DFT-HSE06 run on Cs2PdBi2 in C2/c, Rb substituting for Cs (18-fold site), 1 in 12 finished: computed largest gap near EF = 1.015 eV, computed E_LUMO − E_HOMO = 1.015 eV
OFR2 run on cesium tribromide in R3̄m, selenium substitutional on bromine (SeBr) (2-fold site), 1 out of 24 finished: computed largest gap near EF = 1.112 eV, computed E_LUMO − E_HOMO = 0.000 eV
DFT-HSE06 run on CaH2O2 in P21/c, neutral O vacancy (5-fold site), 40-atom cell finished: computed largest gap near EF = 5.523 eV, computed E_LUMO − E_HOMO = 5.523 eV
GLLB-SC run on wurtzite-stannite copper cadmium germanium sulfide, mercury substitutional on cadmium (HgCd), doped with 25% mercury finished: computed largest gap near EF = 1.505 eV, computed E_LUMO − E_HOMO = 1.505 eV; vs measured: undoped Cu2CdGeS4 (Pmn21): band gap = 2.04 eV (powder, external quantum efficiency edge)
DFT-HSE06 run on magnesium boron nitride in P4/mmm, sodium substitutional on magnesium (NaMg) (5-fold site), 1 out of 24 finished: computed largest gap near EF = 1.185 eV, computed E_LUMO − E_HOMO = 0.000 eV, maximum spin magnetic moment on a single atom = 0.234 μ_B
DFT-HSE06 run on In₂ZrF₆ in P3̄m1, thallium substitutional on indium (TlIn), doped with 25% thallium finished: computed largest gap near EF = 4.144 eV, computed E_LUMO − E_HOMO = 4.144 eV
DFT-HSE06 run on CdHg₃SeTe₃ in Amm2, neutral selenium vacancy (VSe), simulation box of 32 atoms finished: computed largest gap near EF = 0.728 eV, computed E_LUMO − E_HOMO = 0.728 eV
DFT-HSE06 run on MgSc6HfO12 in C2, neutral O vacancy (site 1 of 6), 40-atom cell finished: computed largest gap near EF = 3.359 eV, computed E_LUMO − E_HOMO = 2.142 eV
DFT-HSE06 run on KCrSeTe in R3m, neutral potassium vacancy (VK), simulation box of 28 atoms (remark: doubtful: the moment doesn't fit the electron count, so bands are partly filled on this k-mesh) finished: computed largest gap near EF = 0.997 eV, computed E_LUMO − E_HOMO = 0.000 eV, total magnetic moment per cell = 21 μ_B, maximum spin magnetic moment on a single atom = 3.330 μ_B
MGGAC run on CsAuTeSe₂ in C2/c finished: computed largest gap near EF = 1.695 eV, computed E_LUMO − E_HOMO = 1.695 eV
GW (G0W0 from r2SCAN) run on Ga₈Te₂Se₃S₃ in P1, neutral tellurium vacancy (VTe) (site 2 of 2), simulation box of 32 atoms finished: computed largest gap near EF = 0.898 eV, computed E_LUMO − E_HOMO = 0.898 eV
DFT-HSE06 run on Hg₃Zn₃SeTe₅ in Pm, neutral mercury vacancy (VHg) (site 2 of 3), simulation box of 24 atoms finished: computed largest gap near EF = 0.824 eV, computed E_LUMO − E_HOMO = 0.000 eV